DFT results

Task: estimate the rSCAN result for trigonal Tl2Se [P-3m1].
Answer: cell volume per atom 33.4 Å3/atom

Task: estimate the r2SCAN meta-GGA result for hexagonal InP [P-6m2].
Answer: cell volume per atom 21.6 Å3/atom
As measured, InP (F-43m) has a volume of 25.03 Å³/atom (diffraction).

Task: estimate the r2SCAN meta-GGA result for rhombohedral InAl5N4As2 [R3] (+1.6% biaxial strain in the (0001) plane).
Answer: cell volume per atom 16.1 Å3/atom

Q: What does SOGGA give for La2NiCuGe2 [P-6m2]?
A: The cell volume per atom is 20.7 Å3/atom.

Q: What does r2SCAN meta-GGA give for tetragonal Sc2Te [I4/mmm] (-3% biaxial strain in the (001) plane)?
A: The cell volume per atom is 21.8 Å3/atom.

Task: estimate the optPBE-vdW result for tetragonal Ti3CuAl2 [P4/mmm].
Answer: cell volume per atom 15.7 Å3/atom

Q: What does DFT-LDA give for fcc Ir [Fm-3m] (-0.8% uniaxial strain along [110])?
A: The cell volume per atom is 13.7 Å3/atom.
Experiment gives unstrained Ir (Fm-3m) a volume of 14.15 Å³/atom (diffraction).

Q: What does HSE06 hybrid DFT give for triclinic Li2Tl2STeSe2 [P1]?
A: The cell volume per atom is 27.8 Å3/atom.

Q: What does SevenNet-l3i5 (machine-learned potential) give for rhombohedral LuOF [R-3m]?
A: The cell volume per atom is 12.4 Å3/atom.

Task: estimate the rVV10 result for monoclinic AsPTe3 [P2/m].
Answer: cell volume per atom 28.5 Å3/atom

Task: estimate the DFT (PBEsol) result for tetragonal HfZrCB [P4/mmm].
Answer: cell volume per atom 13.2 Å3/atom

Task: estimate the MACE-MPA-0 (machine-learned potential) result for rhombohedral LaIrCuZn [R3m].
Answer: cell volume per atom 20.2 Å3/atom

Task: estimate the HSE06 hybrid DFT result for orthorhombic AgCu2Sn [Amm2].
Answer: cell volume per atom 16.1 Å3/atom

Task: estimate the r²SCAN+D3(BJ) result for 2H-TaS2.
Answer: cell volume per atom 19.3 Å3/atom
As measured, TaS2 (P63/mmc) has a volume of 19.18 Å³/atom (diffraction).

Q: What does WC give for rhombohedral Ag2CdGeCl6 [R3]?
A: The cell volume per atom is 23.2 Å3/atom.

Task: estimate the HISS+SOC result for L10 PdCu.
Answer: cell volume per atom 13.5 Å3/atom
Measurements on PdCu (Pm-3m) find a volume of 13.34 Å³/atom (diffraction).

Task: estimate the PET-OMAD-S (machine-learned potential) result for monoclinic Pd2Au [C2/c].
Answer: cell volume per atom 15.4 Å3/atom

Task: estimate the DFT (PBEsol) result for Sn2Se3S [C2].
Answer: cell volume per atom 29.6 Å3/atom

Q: What does AM05 give for tetragonal SrCoRuGe2 [I-4m2]?
A: The cell volume per atom is 17.9 Å3/atom.

Task: estimate the rev-vdW-DF2 result for trigonal Hf2S2SeTe [P3m1].
Answer: cell volume per atom 24.4 Å3/atom

Q: What does HSE12s+SOC give for orthorhombic RuPtO4 [Cmmm] (at 4 GPa)?
A: The cell volume per atom is 10.3 Å3/atom.

Task: estimate the DFT (PBEsol) result for rhombohedral Zn6HgSe3Te4 [R3m].
Answer: cell volume per atom 26.4 Å3/atom

Task: estimate the r2SCAN meta-GGA result for La8AgAuAl2 [I4/mmm].
Answer: cell volume per atom 30.0 Å3/atom

Q: What does GFN1-xTB (tight binding) give for monoclinic Ga2AsP [Cm]?
A: The cell volume per atom is 23.2 Å3/atom.